Crystal  Symmetry  Case  Functional  Static dielectric constant  experiment
zinc-blende AlAs  F-43m  -3% uniaxial strain along [111], other dimensions held  DFT-PBE  11.3  unstrained AlAs (F-43m): static permittivity 10.06 (300 K, derived from the measured refractive index)
Li2S4SnSr  I-42m, No. 121  at 1 GPa  DFT (r2SCAN)  9.6  -
CuCNSe  R3m  on the lattice of CuCNS  DFT-PBEsol  6.8  -
BaSrO2  R-3m  +0.75% shear strain between [0001] and [11-20]  DFT (LDA)  30.0  -